Calculations on MnCu4In3 (No. 156) with GGA-PBEsol yield a net magnetization of 0.48 μB/atom.

With r2SCAN+rVV10, we obtain for MoO3-II (P21/m) (-1.5% biaxial strain in the (001) plane, other dimensions held) a strong optical absorption onset E_onset at 10 μm⁻¹ of 3.354 eV, a reflectivity at 589 nm of 21.13 %, a n at 589 nm of 2.701, an imaginary part of the refractive index at 589 nm of 0.000, a n at 193 nm of 1.627 and an imaginary part of the refractive index at 193 nm of 1.397. In experiments on unstrained MoO3 (Pnma), the refractive index is 2.3.

With DFT-LDA, we obtain for Mn3Ge (No. 194) an E_form of -0.04 eV per atom.

With MACE-MPA-0 (machine-learned potential), we obtain for Cu2AgAsSeS3 (No. 8) a Voigt–Reuss–Hill shear modulus of 17.57 GPa, a Young's modulus E in the Hill approximation of 47.67 GPa, a νH of 0.356, a vL (polycrystal) of 4.033 km s⁻¹, a vt (polycrystal) of 1.905 km s⁻¹ and an elastic Debye temperature θD of 232.1 K.

Calculations on LaMn7O12 (Im-3) (at 8 GPa) with HSE yield a net magnetization of 1.40 μB/atom. Experiment gives LaMn7O12 (C2/m) a net moment of 0.2 μB/atom (a remanent moment, at a low temperature, by magnetisation measurements, on a polycrystal).

With OFR2, we obtain for V5Co (Cmmm) (remark: doubtful: it includes the strain energy of another functional's geometry) an E_form of -0.11 eV per atom.

Calculations on Cs2TlPO4 (No. 44) with GGA-PBEsol yield a strong optical absorption onset E_onset at 10 μm⁻¹ of 3.840 eV, a reflectivity at 589 nm of 10.86 %, a n at 589 nm of 1.983, an imaginary part of the refractive index at 589 nm of 0.000, a n at 193 nm of 1.483 and an imaginary part of the refractive index at 193 nm of 0.541.

With optPBE-vdW, we obtain for L12 PtNi3 (Pm-3m) a volume per atom of 12.3 Å^3/atom.

With GGA-PBEsol, we obtain for PuTl3 (Pm-3m) a cell parameter a of 4.685 Å, a calculated density of 13.84 g/cm^3 and a ⟨dNN⟩ of 3.313 Å. When PuTl3 (disordered Mg type, P63/mmc) is measured, the density is 12.4 g/cm³ (from X-ray cell).

With r2SCAN+SOC, we obtain for PbSi7C3Ge5 (R3m) (at 12 GPa) a calculated bandgap energy of 0.00 eV.

Calculations on In3B3N4P2 (Amm2) with r2SCAN+D3(BJ) yield a calculated density of 4.457 g/cm^3, a ⟨dNN⟩ of 1.722 Å, a cell parameter a of 5.277 Å, a length of lattice vector b of 2.856 Å, a lattice parameter c of 24.46 Å and a first-shell ⟨d⟩ at the P site of 2.453 Å.

Calculations on CrNi12Sn3 (P4/mmm) with GGA-PBEsol yield a volume per atom of 12.0 Å^3/atom.